{"formula": "WTaGe2Si2", "sg": "P4/mmm", "xc": "GGA-PBE", "cell volume per atom [A^3/atom]": 15}
{"formula": "NbTa2CN2", "sg": "#156", "xc": "GGA-PBE", "cell volume per atom [A^3/atom]": 11}
{"formula": "NbHf2C2N", "sg": "#156", "xc": "r2SCAN meta-GGA", "cell volume per atom [A^3/atom]": 12}
{"formula": "NaZnAs", "sg": "P4/nmm", "xc": "LAK", "cell volume per atom [A^3/atom]": 21}
{"formula": "cubic titanium(IV) carbide", "measured": "volume = 10.13 Å³/atom (diffraction)", "xc": "SCAN", "cell volume per atom [A^3/atom]": 10}
{"formula": "Al2GaPAs2", "sg": "#119", "xc": "PET-OMAD-S (machine-learned potential)", "cell volume per atom [A^3/atom]": 22}
{"formula": "W5Mo3", "sg": "R32", "xc": "AM05", "cell volume per atom [A^3/atom]": 16}
{"formula": "O3-RhNaO2", "sg": "#166", "measured": "volume = 10.75 Å³/atom (diffraction)", "xc": "PET-MAD-S 1.6 (machine-learned potential)", "cell volume per atom [A^3/atom]": 11}
{"formula": "B1 tantalum(IV) carbide", "case": "biaxial ε_∥ = +1.6%, (001) plane", "measured": "unstrained TaC (Fm-3m): volume = 11.04 Å³/atom (diffraction)", "xc": "GGA-PBE", "cell volume per atom [A^3/atom]": 12}
{"formula": "Rb", "sg": "Im-3m", "case": "at 4.5 GPa", "measured": "Rb (Im-3m) at ambient pressure: volume = 88.56 Å³/atom (90 K, diffraction)", "xc": "AM05", "cell volume per atom [A^3/atom]": 51}
{"formula": "antifluorite dipotassium telluride", "measured": "volume = 45.15 Å³/atom (diffraction)", "xc": "rSCAN", "cell volume per atom [A^3/atom]": 45}
{"formula": "layered lithium cobalt dioxide", "sg": "#166", "measured": "volume = 8.04 Å³/atom (298 K, diffraction)", "xc": "PBEsol+U", "cell volume per atom [A^3/atom]": 8}
{"formula": "wurtzite magnesium selenide", "xc": "r2SCAN meta-GGA", "cell volume per atom [A^3/atom]": 26}
{"formula": "antifluorite dipotassium selenide", "measured": "volume = 37.69 Å³/atom (diffraction)", "xc": "DFT-LDA", "cell volume per atom [A^3/atom]": 34}
{"formula": "PtCu3", "sg": "Pm-3m", "case": "at 3 GPa", "xc": "MEAM (force field)", "cell volume per atom [A^3/atom]": 12}
{"formula": "potassium lithium telluride KLiTe", "sg": "#129", "measured": "volume = 30.12 Å³/atom (diffraction)", "xc": "GGA-PBEsol", "cell volume per atom [A^3/atom]": 29}